Calculated properties

Task: estimate the r2SCAN+U result for CaNiO6TaY in #4.
Answer: max. atomic moment 1.71 μ_B, J_s 0.00 T and energy of the lowest non-ferromagnetic order relative to the ferromagnetic state -5 meV per magnetic atom

Task: estimate the DFT (r2SCAN) result for a Ba16CuHf3O24(1-10) slab in #2.
Answer: ionisation energy 3.34 eV

Task: estimate the r2SCAN+rVV10 result for beryllium (Be) in #194 (face: (0 0 1)).
Answer: weighted surface energy of the Wulff shape 1.89 J/m^2, proportion of the equilibrium particle surface occupied by the dominant facet type 45 %, flatness of the minimum-surface-energy crystal shape 1, elongation of the equilibrium crystal shape 1.07, sphericity of the equilibrium crystal shape 0.93 and E_f of a 5 nm nanoparticle 0.152 eV/atom
As measured, Be (hcp, P63/mmc) has a mean surface energy of 1 J/m².

Task: estimate the r2SCAN+rVV10 result for Li2S4SnZn in #12.
Answer: D_calc 3.12 g/cc and cohesive energy 3.59 eV/atom
In experiments on Li2S4SnZn (phase not stated), the density is 3.173 g/cm³ (calculated from X-ray cell).

Q: What does DFT (r2SCAN) give for barium sulfate (BaSO4) in #62?
A: The mean atomic volume is 14.5 Å³ per atom.
In experiments on BaSO4 (Pnma), the volume is 14.45 Å³/atom (diffraction).

Task: estimate the DFT (r2SCAN) result for KPd4Se2F4 in P-42m.
Answer: net magnetic moment μ 0.00 μB per atom

Task: estimate the DFT (r2SCAN) result for Hf4O15Pb5Th in #161.
Answer: net magnetic moment μ 0.00 μB per atom

Task: estimate the r2SCAN+rVV10 result for the (0001) surface of K4Ti9Sb6Te6 in R-3m.
Answer: E_vac − E_F 2.95 eV

Task: estimate the r2SCAN+rVV10 result for Ca2GeS3 in P-3m1.
Answer: bulk elastic modulus 66 GPa

Task: estimate the r2SCAN+U result for CuO in P42/m.
Answer: max. atomic moment 0.66 μ_B, J_s 0.00 T and energy of the lowest non-ferromagnetic order relative to the ferromagnetic state -34 meV per magnetic atom
Experimentally, CuO (monoclinic tenorite, AF1 collinear AFM phase, C2/c) has an ordered moment of 0.68 μB (for Cu, neutron diffraction).

Task: estimate the DFT (r2SCAN) result for Mg4Rh2Te7 in #194.
Answer: D_calc 6.18 g/cc, cohesive energy 3.32 eV/atom and electronic density of states at the Fermi level N(E_F) 0.188 per eV per atom

Task: estimate the DFT (r2SCAN) result for InO8V3 in #11.
Answer: formation enthalpy -2.30 eV/atom

Task: estimate the DFT (r2SCAN) result for CdLi2Se4Si in #82.
Answer: formation enthalpy -0.97 eV/atom

Task: estimate the DFT (r2SCAN) result for Fe2N3P in #36.
Answer: formation enthalpy -0.30 eV/atom

Q: What does DFT (r2SCAN) give for InNi3S2Sn in #166?
A: The formation enthalpy is -0.45 eV/atom.

Q: What does hybrid DFT (HSE06) give for hexagonal antiperovskite Ba3NSb?
A: The calculated smallest valence-to-conduction band separation at the same k-point is 1.48 eV and the calculated band gap with SOC is 1.34 eV.

Q: What does r2SCAN+D3 give for an AsNbO4(100) slab in #14?
A: The ionisation energy is 7.35 eV.

Q: What does r2SCAN+rVV10 give for a Na3Se4Ta(110) slab in #217?
A: The ionisation energy is 4.65 eV.

Q: What does r2SCAN+rVV10 give for ZrCu2As2 in Pnma?
A: The mean atomic volume is 16.5 Å³ per atom.

Q: What does r2SCAN, for its lowest face give for B2TaV in #63?
A: The γ_s is 3.55 J/m^2 and the work function is 4.68 eV.

Task: estimate the DFT (r2SCAN) result for the (010) surface of ScNiB3 in Cmcm.
Answer: r2SCAN E_ads(H2S, molecular) -0.81 eV

Q: What does r2SCAN+rVV10 give for Li4MgGe2Se7 in Cc?
A: The formation enthalpy is -0.98 eV/atom.

Task: estimate the hybrid DFT (HSE06) result for NNd3S3 in #62 (remark: 4f levels left out).
Answer: calculated band gap E_g 2.02 eV

Q: What does r2SCAN+rVV10 give for 2H-tantalum disulfide in #194?
A: The shear modulus μ is 31 GPa and the modulus of elasticity is 78 GPa.